DFT results

We ran PET-OMat-S (machine-learned potential) on FeCo₂ (space group P6̄m2) (biaxially strained by +2.4% in the (0001) plane, cell otherwise fixed) and found that its total energy per atom referenced to zero strain is 3.211 meV per atom and its mean in-plane stress (negative in compression) is 0.406 GPa.
We ran DFT-PBEsol on perovskite KMgF₃ (space group Pm3̄m) and found that its VRH shear modulus G is 45.73 GPa, its aggregate Young's modulus Y (VRH) is 113.0 GPa, its elastic constant C11 is 135.1 GPa, its elastic constant C12 is 39.40 GPa and its elastic constant C44 is 44.39 GPa. In experiments on it, the shear modulus is 47 GPa (cubic perovskite), the C11 is 138 GPa, the C12 is 43.6 GPa and the C44 is 50 GPa (298 K, ultrasonic pulse superposition).
When Cu2Ge2Se3Te (space group Pm) is calculated with rev-vdW-DF2, the crystal density is 6.492 g/cm³, the average distance from each atom to its closest neighbor is 2.584 Å, the cell parameter a is 3.886 Å, the b lattice parameter is 3.850 Å, the c-axis length is 10.89 Å and the lattice parameter β (conventional cell) is 90.34 deg.
We ran DFT-HSE06 on Hg₃ZnS₂Se₂ (space group P3m1) and found that its calculated direct gap Eg,dir is 0.440 eV.
We ran MACE-MPA-0 (machine-learned potential) on Li₂RhAl (space group F4̄3m) (ε_[110] = +2.4%, uniaxial) and found that its V/N is 13.8 A^3/atom. Experimentally, unstrained Li2RhAl (F-43m) has a volume of 13.57 Å³/atom (diffraction).
We ran DFT-PBE on Zn₃Ga₂O₆ (space group R3m) (+1% equibiaxial strain in (0001)) and found that its V/N is 11.7 A^3/atom.
When Co₄Pd₃Ni (space group Amm2) (-3% equibiaxial strain in (001)) is calculated with DFT-PBEsol, the net magnetic moment μ is 1.08 Bohr magnetons per atom.
When wurtzstannite Ag₂ZnSnS₄ is calculated with DFT (LDA), the hole effective mass (harmonic mean over directions) is 0.236 mₑ.
We ran GLLB-SC on InGa3Se4 (space group Cm) (-0.8% biaxial strain in the (100) plane) and found that its effective mass of electrons is 0.14 mₑ.
When ZrW₅N₆ (space group P3̄1m) (ε_[11̄00] = -1%, uniaxial) is calculated with DFT-PBE, the density of electronic states g(E) within roughly 0.4 eV on either side of the Fermi level is 0.432 states/eV per atom, the total energy per atom referenced to zero strain is 1.306 meV per atom and the longitudinal stress in uniaxial tension (+) or compression (−) is -3.975 GPa.
We ran DFT-r2SCAN on LuYTa₂O₈ (space group C2) and found that its formation energy per atom is -3.54 eV atom⁻¹.
When HfTiO4 (space group Pmc21) (-1.5% biaxial strain in the (100) plane) is calculated with DFT-r2SCAN, the lowest optical phonon frequency at Γ (imaginary shown as negative) is 41.84 cm⁻¹, the ε∞ (isotropic average) is 3.481 and the polarization-averaged long-wavelength refractive index is 1.866. Measurements on HfTiO4 (orthorhombic, Pbcn) find a refractive index of 2.08 (film, at 550 nm, as deposited, XPS Hf:Ti 0.48:0.52).
We ran DFT-PBEsol on Sn₂PO₄Cl (space group Ama2) (-1.6% equibiaxial strain in (001)) and found that its V/N is 16.9 A^3/atom. Experimentally, unstrained Sn2PO4Cl (Ama2) has a volume of 17.37 Å³/atom (diffraction).
We ran DFT-r2SCAN on Cd₃Zn₂S₃Se₂ (space group Cm) (ε_[001] = +2.25%, uniaxial) and found that its hole effective mass (harmonic mean over directions) is 0.334 mₑ, its total energy per atom referenced to zero strain is 2.986 meV per atom and its longitudinal stress in uniaxial tension (+) or compression (−) is 1.906 GPa.
We ran DFT-r2SCAN on Heusler TiFe₂Sn (-1.6% equibiaxial strain in (001)) and found that its lowest optical phonon frequency at Γ (imaginary shown as negative) is 234.4 cm⁻¹.
We ran DFT-PBEsol on a 2D slab of Sb₂AsPS₈ and found that its valence band maximum below the vacuum level is 5.59 eV.